First-principles data

According to r²SCAN, chalcopyrite zinc germanium diphosphide [I-42d, tetragonal] has an elastic stiffness coefficient c33 of 136 GPa, an elastic stiffness coefficient c44 of 71.3 GPa and an elastic stiffness coefficient c66 of 70.1 GPa.

At the r2SCAN+rVV10 level, o-Fe7C3 [Pnma, orthorhombic] shows an elastic stiffness coefficient c33 of 412 GPa, an elastic stiffness coefficient c44 of 102 GPa and an elastic stiffness coefficient c66 of 71.9 GPa.

According to HSEsol, tistarite (dititanium trioxide) has an elastic stiffness coefficient c33 of 310 GPa, an elastic stiffness coefficient c44 of 94.9 GPa and an elastic stiffness coefficient c66 of 106 GPa.

According to r²SCAN, Tl2SeO4 [Pnma] has an elastic stiffness coefficient c33 of 28.4 GPa, an elastic stiffness coefficient c44 of 6.0 GPa and an elastic stiffness coefficient c66 of 9.1 GPa.

According to vdW-DF3-opt2, thallium arsenic selenide [R3m, rhombohedral] has an elastic stiffness coefficient c33 of 32.9 GPa, an elastic stiffness coefficient c44 of 7.8 GPa and an elastic stiffness coefficient c66 of 7.3 GPa. In the lab, Tl3AsSe3 (R3m) shows a C33 of 37.2 GPa (acoustic velocity) and a C44 of 8.15 GPa (acoustic velocity).

According to revPBE, rock-salt terbium(III) nitride has an elastic stiffness coefficient c33 of 306 GPa, an elastic stiffness coefficient c44 of 117 GPa and an elastic stiffness coefficient c66 of 117 GPa.

According to r²SCAN, zinc-blende gallium monophosphide [F-43m, cubic] has an elastic stiffness coefficient c33 of 142 GPa, an elastic stiffness coefficient c44 of 73.2 GPa and an elastic stiffness coefficient c66 of 73.2 GPa. As measured, it has a C44 of 70.47 GPa (zincblende, single crystal, 300 K, n-type, 1-8e16 cm-3).

At the SCAN level, C15 CaAl2 [Fd-3m, cubic] shows an elastic stiffness coefficient c33 of 122 GPa, an elastic stiffness coefficient c44 of 40.8 GPa and an elastic stiffness coefficient c66 of 40.8 GPa.

According to r²SCAN, rock-salt burnt lime [Fm-3m, cubic] has an elastic stiffness coefficient c33 of 232 GPa, an elastic stiffness coefficient c44 of 79.4 GPa and an elastic stiffness coefficient c66 of 79.4 GPa. In experiments on it, the C44 is 81 GPa (NaCl type, single crystal, 298 K).

At the rev-vdW-DF2 level, rutile NiF2 [P42/mnm] shows an elastic stiffness coefficient c33 of 207 GPa, an elastic stiffness coefficient c44 of 39.3 GPa and an elastic stiffness coefficient c66 of 93.4 GPa. In experiments on it, the C33 is 220.8 GPa (300 K, ultrasonic pulse superposition), the C44 is 46.5 GPa (300 K, ultrasonic pulse superposition) and the C66 is 99.4 GPa (300 K, ultrasonic pulse superposition).

At the HSEsol level, HoVO4 [I41/amd] shows an elastic stiffness coefficient c33 of 355 GPa, an elastic stiffness coefficient c44 of 52.5 GPa and an elastic stiffness coefficient c66 of 19.6 GPa. Experiment gives it a C33 of 310.5 GPa, a C44 of 48.5 GPa and a C66 of 16.1 GPa.

According to BLYP, hexagonal close-packed technetium has an elastic stiffness coefficient c33 of 476 GPa, an elastic stiffness coefficient c44 of 104 GPa and an elastic stiffness coefficient c66 of 120 GPa.

According to GGA-PBE, Ba2YCu3O7 [Pmmm] has an elastic stiffness coefficient c33 of 133 GPa, an elastic stiffness coefficient c44 of 48.4 GPa and an elastic stiffness coefficient c66 of 81.5 GPa.

At the RPBE level, cubic cobaltosic oxide shows an elastic stiffness coefficient c33 of 276 GPa, an elastic stiffness coefficient c44 of 92.2 GPa and an elastic stiffness coefficient c66 of 92.2 GPa.

According to RPBE, C15 ZrMo2 [Fd-3m, cubic] has an elastic stiffness coefficient c33 of 246 GPa, an elastic stiffness coefficient c44 of 63.1 GPa and an elastic stiffness coefficient c66 of 63.1 GPa.

At the vdW-DF3-opt2 level, B2 titanium nickelide [Pm-3m, cubic] shows an elastic stiffness coefficient c33 of 187 GPa, an elastic stiffness coefficient c44 of 47.8 GPa and an elastic stiffness coefficient c66 of 47.8 GPa. Measurements on TiNi (Pm-3m) find a C44 of 40 GPa (B2).